DFT-r2SCAN predicts that SrAl$_2$Si$_2$ [P-3m1] has a bulk modulus B of 64 GPa. Experimentally, SrAl2Si2 (P-3m1) has a bulk modulus of 64 GPa (alpha, trigonal CaAl2Si2-type, powder, 300 K, high-pressure synchrotron XRPD).
DFT-r2SCAN predicts that NaMoSi$_2$O$_6$ [P-1] has a bulk modulus B of 123 GPa.
DFT-r2SCAN predicts that Tl2RaGeTe4 [P21/c] has a bulk modulus B of 16 GPa.
DFT-r2SCAN gives RhOF [Pmn2$_1$] a bulk modulus B of 158 GPa.
DFT-r2SCAN predicts that MoMnC [P4/mmm] has a bulk modulus B of 213 GPa.
DFT-r2SCAN gives Be$_2$ZrTiO$_6$ [R-3] a bulk modulus B of 223 GPa.
r2SCAN+rVV10 gives Sr$_3$MgAs$_6$O$_{18}$I$_2$ [P3] a bulk modulus B of 59 GPa.
DFT-r2SCAN gives pentatitanium trisilicide (Ti$_5$Si$_3$) [P6$_3$/mcm] a bulk modulus B of 148 GPa. In the lab, Ti5Si3 (P63/mcm) shows a bulk modulus of 140 GPa (single crystal, Hill average of elastic constants measured by resonance).
DFT-r2SCAN predicts that V2Co3RhGa2 [Pn-3m] has a bulk modulus B of 211 GPa.
DFT-r2SCAN predicts that Tl$_2$PoTe$_3$ [C2/m] has a bulk modulus B of 24 GPa.
DFT-r2SCAN predicts that Ti$_9$PbSi$_2$C$_6$ [P6$_3$/mmc] has a bulk modulus B of 180 GPa.
r2SCAN+U predicts that Zn5FeScO8 [R3m] has a bulk modulus B of 162 GPa.